Computed values

monoclinic In6P4SbAs (Cm, No. 8)
functional: PET-OMAD-S+D3(BJ) (machine-learned potential)
formation energy from the elements: -0.11 eV per atom

rhombohedral Co3Ru (R-3m, No. 166), -2% isotropic strain within the (0001) plane
functional: optB88-vdW
magnetization M: 0.96 μB per atom

orthorhombic W2SO9 (Cmmm, No. 65)
functional: GGA-PBE
lattice parameter a: 7.288 Å
lattice parameter b: 11.71 Å
c: 3.769 Å
density ρ: 5.613 g/cm³
mean distance to the closest neighbouring atom: 1.779 Å
minimum first-shell coordination distance d_min of O: 1.618 Å

WMoSe4 (Pmmn), +1% uniaxial strain along [010]
functional: GFN1-xTB (tight binding)
remark: without LO-TO splitting
highest-frequency Γ mode without LO–TO splitting: 305 cm⁻¹

TaNb2Sb3 (Cm)
functional: GGA-PBE
formation energy from the elements: -0.09 eV per atom

orthorhombic GeTiO4 (Cmmm, No. 65)
functional: HSE
calculated band gap: 2.83 eV

orthorhombic CoFe7 (Pmmm, No. 47)
functional: PET-OMat-S (machine-learned potential)
cell volume per atom: 10.6 Å3/atom

monoclinic Nb5TaAs3P3 (Cm, No. 8)
functional: PET-OMat-S (machine-learned potential)
B_0: 176 GPa

rhombohedral ZnMg6S7 (R-3m, No. 166)
functional: MACE-MPA-0 (machine-learned potential)
elastic modulus C44: 41.01 GPa

orthorhombic ordered GeS0.5Se0.5 (Pmn2_1, No. 31)
functional: LDA
remark: doubtful: it includes the strain energy of another functional's geometry
formation energy from the elements: -0.28 eV per atom

monoclinic ordered Mg0.25Cd0.25Zn0.5Te (Pm, No. 6)
functional: GLLB-SC
calculated direct band gap: 1.699 eV

CdI2-type palladium ditelluride, pressure: 3 GPa
functional: rVV10
cell volume per atom: 25.1 Å3/atom
experiment: PdTe2 (P-3m1) at ambient pressure: volume = 23.90 Å³/atom (113 K, diffraction)

orthorhombic Ni (nickel) (Cmcm, No. 63)
functional: EAM (force field)
cell volume per atom: 11.4 Å3/atom
experiment: Ni (Fm-3m): volume = 10.94 Å³/atom (diffraction)

rhombohedral ordered MgBeTe0.5Se1.5 (R3m, No. 160)
functional: GGA-PBEsol
calculated direct band gap: 0.919 eV

hexagonal LaH2F (P6/mmm, No. 191), uniaxially strained by -1% along [11-20]
functional: GGA-PBEsol
lattice parameter a: 4.142 Å
c: 4.615 Å
density ρ: 3.898 g/cm³
mean distance to the closest neighbouring atom: 2.338 Å
minimum first-shell coordination distance d_min of F: 2.308 Å
distance from fluorine to the furthest atom in its first coordination sphere: 2.308 Å

rhombohedral Nb2CuNaO6 (R3, No. 146)
functional: GGA-PBEsol
remark: doubtful
hole effective mass (harmonic mean over directions): 3.513 mₑ

hexagonal ordered Si0.5Sn0.5 (P6_3/mmc, No. 194)
functional: GGA-PBEsol
lattice parameter a: 3.805 Å
c: 6.998 Å
density ρ: 5.557 g/cm³
mean distance to the closest neighbouring atom: 2.808 Å

cubic Ta2Mn2O7 (Fd-3m, No. 227)
functional: GGA-PBEsol
remark: not the ground state
formation energy from the elements: -2.25 eV per atom

InWO3 (Pm-3m), +0.75% uniaxial strain along [001]
functional: PET-OMat-S (machine-learned potential)
remark: without LO-TO splitting
highest-frequency Γ mode without LO–TO splitting: 501 cm⁻¹

orthorhombic Fe2RbS3 (Cmcm, No. 63), uniaxially strained by +1.6% along [100]
functional: MACE-MPA-0 (machine-learned potential)
E(ε) − E(0): 0.740 meV atom⁻¹
uniaxial stress (tension positive): 0.653 GPa

LaLuAl2O6 (P4/mmm)
functional: LDA
remark: without LO-TO splitting
highest-frequency Γ mode without LO–TO splitting: 853 cm⁻¹

rhombohedral Nb3HfN4 (R-3m, No. 166), pressure: 2 GPa
functional: AM05
DOS within ~0.2 eV of E_F: 0.392 states/eV per atom

cubic AuIrMo6 (Pm-3, No. 200), +2% isotropic strain within the (110) plane
functional: rev-vdW-DF2
DOS within ~0.2 eV of E_F: 1.056 states/eV per atom

monoclinic Pt2RuTe6 (C2/m, No. 12)
functional: r²SCAN
remark: doubtful: it includes the strain energy of another functional's geometry
formation energy from the elements: -0.35 eV per atom

Sr2NdMn3O9 (C2/c)
functional: r²SCAN
remark: 4f levels left out
calculated gap between occupied and unoccupied bands at the sampled k-points (may overestimate the band gap, reported as 0 below 0.1 eV): 0.00 eV

ordered Hf0.5Zr0.5TeSe, sheet, biaxial strain ε_∥ = +1.6%
functional: HSE
calculated direct band gap: 0.486 eV

hexagonal ordered AlSe0.5S0.5 (P-6m2, No. 187)
functional: r²SCAN
CBM effective mass: 0.83 mₑ

cubic CoLi6Cl8 (Fm-3m, No. 225)
functional: r²SCAN
maximum local spin moment: 2.590 μ_B

tetragonal SrNa4Te2F2 (P4/mmm, No. 123)
functional: PBE+D4
cell volume per atom: 31.1 Å3/atom

triclinic ordered Hf0.5Zr0.5Ge0.5Si0.5O4 (P-1, No. 2)
functional: r²SCAN
density ρ: 6.509 g/cm³
mean distance to the closest neighbouring atom: 1.868 Å
lattice parameter a: 4.605 Å
lattice parameter b: 5.486 Å
c: 5.490 Å
average distance from the Zr site to its 6 nearest neighbors: 2.078 Å

Ni4InBi (P-6m2), at 8 GPa
functional: GGA-PBEsol
DOS within ~0.2 eV of E_F: 0.676 states/eV per atom

monoclinic HfCrCN (Cm, No. 8)
functional: GGA-PBEsol
maximum local spin moment: 2.025 μ_B